Computed values

Cs1 I4 Mg1 Rb1 (I4mm, #107); r2SCAN+rVV10; cell volume per atom: 44 Å³/atom
Mn1 Ru4 V5 (P4/mmm, #123); r²SCAN; cell volume per atom: 13 Å³/atom
K1 Rh1 Te2 (P-3m1, #164); r2SCAN+D3(BJ); cell volume per atom: 28 Å³/atom
Nd1 Ni2 Sb2 (P4/nmm, #129); PET-OMat-S (machine-learned potential); cell volume per atom: 20 Å³/atom
Bi4 Cd4 Sc3 Zr1 (I-42m, #121); MACE-MPA-0 (machine-learned potential); cell volume per atom: 26 Å³/atom
Fe3Pd2Ni2 (P-1); EAM (force field); cell volume per atom: 12 Å³/atom
Ag3 Pd5 Sn4 Zr4 (P-43m, #215); HSE; cell volume per atom: 18 Å³/atom
Rh3 Ti1 (P63/mmc, #194); SevenNet-0 (machine-learned potential); cell volume per atom: 14 Å³/atom; vs expt.: Rh3 Ti1 (Pm-3m): volume 13.96 Å³/atom (diffraction)
Cs1 Ge1 S5 Ta1 (P-1, #2); HSE; cell volume per atom: 29 Å³/atom
I2 S1 Sr2 (C2/m, #12); r2SCAN+D3(BJ); cell volume per atom: 37 Å³/atom
La2 Pd2 Zn1 (C2/m, #12); HSE12; cell volume per atom: 23 Å³/atom
Mo1 S3 Se1 W1 (C2/m, #12); r2SCAN+D3(BJ); cell volume per atom: 19 Å³/atom
Mn1 Te4 Ti4 (I4/m, #87); GGA-PBEsol; cell volume per atom: 20 Å³/atom
Cd2 Se3 Zn1 (P3m1, #156); HSE; cell volume per atom: 27 Å³/atom
V2MoNi (P4/mmm); r2SCAN+rVV10; cell volume per atom: 13 Å³/atom
Co1 Cu1 Hf2 (P4/mmm, #123); PET-OMat-S (machine-learned potential); cell volume per atom: 16 Å³/atom